First-principles data

## ilmenite-type magnesium metastannate (space group R-3), (11-20) facet, 5.3 Å slab
GGA-PBE results
EA: 4.86 eV

## monoclinic Y2AlSnGe2 (space group C2/m), (100) facet, 15.6 Å slab
GGA-PBE results
⟨d_NN⟩: 2.863 Å
film thickness measured between the outermost atomic centers: 13.66 Å
shortest nearest-neighbor distance: 2.763 Å

## hexagonal Ti2MoCN2 (space group P-6m2)
GGA-PBEsol results
a-axis lattice constant: 2.882 Å
lattice constant c: 8.266 Å

## trigonal Ni2CuInSb (space group P3m1), neutral interstitial C (C_i), supercell of 30 atoms
GGA-PBEsol results
maximum atomic displacement in the host lattice: 0.918 Å

## rhombohedral CsGeBr3 (space group R3m), (11-20) surface, 16.0 Å film
revPBE results
EA: 3.38 eV

## rhombohedral perovskite lanthanum gallium oxide, (11-20) facet, 8.4 Å slab
RPBE results
valence band maximum below the vacuum level: 5.81 eV

## NbW2S4Se2 (space group Cm)
PBE+D3(BJ) results
mean density of states in a window of roughly ±0.4 eV centred on E_F: 0.310 states/eV per atom

## monoclinic Ge8SnSi (space group Cm)
PET-MAD-S 1.6 (machine-learned potential) results
Hill-averaged shear modulus G_H: 36.49 GPa
E_VRH: 91.25 GPa
maximum phonon frequency at Γ (simulation cell): 372.6 cm^-1
energy relative to the composition-weighted average of Ge4Si and Ge4Sn in their Imm2 forms: 6.161 meV/atom
polycrystalline Poisson's ratio ν (Hill average): 0.250
Vickers hardness H_V from an empirical formula: 5.510 GPa

## hexagonal InGa2N3 (space group P63mc), neutral vacant In site (Va_In), supercell of 36 atoms
PBE+D3 results
net spin magnetisation per cell: 3 μB
maximum site-projected spin moment: 0.263 μB

## rhombohedral Ge3Si3N8 (space group R3), neutral N self-interstitial (N_i), 28-atom simulation cell, with respect to the elemental phases
PBE+D3 results
remark: doubtful: it includes the strain energy of another functional's geometry
formation enthalpy: 3.91 eV

## rhombohedral RuNiGe4 (space group R-3m), (11-20) facet, 8.1 Å slab
GGA-PBEsol results
work function: 4.61 eV

## orthorhombic Ti2CdPb (space group Pmmm)
GGA-PBE results
mean density of states in a window of roughly ±0.4 eV centred on E_F: 0.921 states/eV per atom

## tetragonal Fe2Pt3Pd3 (space group P4mm)
EAM (force field) results
C44: 95.66 GPa
polycrystalline Poisson's ratio ν (Hill average): 0.361

## rhombohedral MnGaAlSe4 (space group R3m), sheet, 1 layer thick
MACE-MPA-0 (machine-learned potential) results
remark: doubtful: it includes the strain energy of another functional's geometry
heat of formation: -0.55 eV per atom

## WC-type molybdenum monophosphide, (11-20) facet, 9.6 Å slab
GGA-PBE results
mean density of states in a window of roughly ±0.2 eV centred on E_F: 0.879 states/eV per atom

## rhombohedral ferric bromide (space group R-3)
rev-vdW-DF2 results
maximum site-projected spin moment: 3.567 μB
measured: ordered moment = 4.9 μB (single crystal, for Fe, 4.8 K, single-crystal neutron diffraction)